With r2SCAN+rVV10, we obtain for Lu7Zr3Sb7 in P4/nmm a calculated E_gap of 0.00 eV.
With r2SCAN+rVV10, we obtain for ZrTe2Br2 in C2/m, #12 a calculated E_gap of 0.34 eV.
With r2SCANh, we obtain for NbMoO5(OH) in P1, #1 a calculated E_gap of 3.31 eV.
With r2SCAN+rVV10, we obtain for Pb2Bi2Te5 in P-3m1, #164 a calculated E_gap of 0.00 eV.
Calculations on MgCuIn in Pnma with LDA yield a calculated E_gap of 0.00 eV.
With r2SCAN+rVV10, we obtain for Ba2IrH5 in I4mm, #107 a calculated E_gap of 0.46 eV.
Calculations on PbYBiSe4 in P2/m with HSE06 yield a calculated E_gap of 0.73 eV.
Calculations on LiCaPb in P-6m2, #187 with r2SCAN yield a calculated E_gap of 0.00 eV.
With r2SCAN+D4, we obtain for Cd3SCl4 in R3m, #160 a calculated E_gap of 2.46 eV.
Calculations on B2AsP in R3m, #160 with HSE06 yield a calculated E_gap of 1.76 eV.
Calculations on RbGaF4 in Cmcm, #63 with HSE06 yield a calculated E_gap of 7.93 eV.
Calculations on LiCeNS in P4/nmm with r2SCAN+rVV10 yield a calculated E_gap of 1.55 eV.
With HSE06, we obtain for Ca3Sb2I6 in R-3m a calculated E_gap of 1.15 eV.
With r2SCAN, we obtain for BaSbO3Se in R-3 a calculated E_gap of 1.40 eV.
Calculations on Li2BaGeS4 in I-42m with vdW-DF-cx yield a calculated E_gap of 2.07 eV. In the lab, it shows a band gap of 3.66 eV (tetragonal).
Calculations on LuYS3 in Pnma, #62 with HSE06 yield a calculated E_gap of 1.52 eV.
Calculations on Rb2NaSbCl6 in Fm-3m, #225 with r2SCAN+rVV10 yield a calculated E_gap of 3.37 eV.
With r2SCAN, we obtain for BaZn2Al2 in P4/nmm a calculated E_gap of 0.00 eV.
Calculations on NaMnSb in P4/nmm, #129 with HSE06 yield a calculated E_gap of 1.31 eV.
With r2SCAN+rVV10, we obtain for Bi2TeSeS in R3m, #160 a calculated E_gap of 0.93 eV.
With HSE06, we obtain for CdHfF6 in Fm-3m a calculated E_gap of 8.01 eV.
With r2SCAN, we obtain for LuRh6SiAs3 in P-6m2, #187 a calculated E_gap of 0.00 eV.
With r2SCAN+rVV10, we obtain for NaCuTe in P-6m2, #187 a calculated E_gap of 0.58 eV.
With HSE06, we obtain for Li2SrGeS4 in I-42m, #121 a calculated E_gap of 3.24 eV. Measurements on Li2SrGeS4 (I-42m) find an optical gap of 3.75 eV (at an unstated temperature, from the absorption edge).